trigonal SnScGeSbS₅ [P3m1, trigonal] / rVV10 / computed bandgap energy 0.67 eV
Nb2As3P, (010) film, about 8 Å thick (on the ordered crystal's own axes), with Bi for the outermost As / r²SCAN / computed bandgap energy 0.00 eV
orthorhombic SiGe₂N₄ [Imma, orthorhombic] / HSE06@PBE / computed bandgap energy 3.60 eV
wurtzite GaN [P63mc] / WC / computed bandgap energy 1.71 eV [expt.: band gap = 3.44 eV (2H, direct)]
tetragonal Ag₂Na₂SeTe [P4mm, tetragonal] / PW91 / computed bandgap energy 0.20 eV
NaSnS2 [R-3m], (11-20) surface, 5.8 Å film / GGA-PBE / computed bandgap energy 0.00 eV
rhombohedral Al₂InScO₆ [R3, rhombohedral] / HSE / computed bandgap energy 5.26 eV
(0001)-oriented corundum-type In₂O₃ surface, 4.8-Å-thick slab / HSE / computed bandgap energy 2.64 eV [expt.: bulk In2O3 (corundum (α), R-3c): optical gap = 3.7 eV]
MgZnO2 [Pmc21], (010) surface, 5.6 Å film / GGA-PBEsol / computed bandgap energy 2.09 eV [expt.: MgZnO2 (alloy, P63mc): band gap = 4.5 eV (film)]
monoclinic GeSiO₄ [P2₁, monoclinic] / PBE0@PBE / computed bandgap energy 6.50 eV
Y₂C, (112̄0)-cut slab, thickness ≈ 7 Å, Ti substituted for the outermost Y / HSE / computed bandgap energy 0.00 eV
CoCu [R-3m], (11-20) surface, 3.7 Å film / GGA-PBE / computed bandgap energy 0.00 eV
Ag2InGaSe4 [I-4], (100) surface, 15.0 Å film / r²SCAN+rVV10 / computed bandgap energy 0.65 eV [expt.: bulk AgGa0.5In0.5Se2 (alloy, I-42d): band gap = 1.4 eV (optical transmission edge)]
monoclinic KCs₅Cl₆ [C2/m, monoclinic] / HSE06@PBE / computed bandgap energy 6.65 eV
(0001)-oriented ilmenite SnZnO₃ surface, 9.5-Å-thick slab / HSE06@PBE / computed bandgap energy 3.58 eV [expt.: bulk SnZnO3 (R-3): band gap = 3.7 eV (powder, optical absorption)]
monoclinic PtSnS₂Se₂ [Pm, monoclinic] / LDA (remark: doubtful: the gap is so narrow that the bands may be crossed or inverted) / computed bandgap energy 0.14 eV
MoSiC2 [R3m], (11-20) surface, 9.3 Å film / GGA-PBEsol / computed bandgap energy 0.00 eV
rock-salt AgCl / HSE / computed bandgap energy 2.44 eV [expt.: band gap = 3.3 eV (rock-salt, indirect)]
(1 1 0)-oriented tetragonal TaTiC₂ surface [P4/mmm, tetragonal], 11.0-Å-thick slab / r²SCAN / computed bandgap energy 0.00 eV
InAs, (001)-cut slab, film thickness ~14 Å / MS2 / computed bandgap energy 0.00 eV
HfSn2S4Se2 [Cm], sheet, 2 layers / LDA / computed bandgap energy 0.40 eV
lautite (CuAsS) [Pnma], (010) surface, 7.5 Å film / RPBE / computed bandgap energy 0.00 eV
InAlP2 [P3m1], (11-20) surface, 6.0 Å film / HSE / computed bandgap energy 1.82 eV [expt.: Al0.5In0.5P (alloy, F-43m): smallest direct gap = 2.69 eV (film, 5 K)]
orthorhombic AlGa₂As₃ [Imm2, orthorhombic] / HSE06@PBE / computed bandgap energy 1.70 eV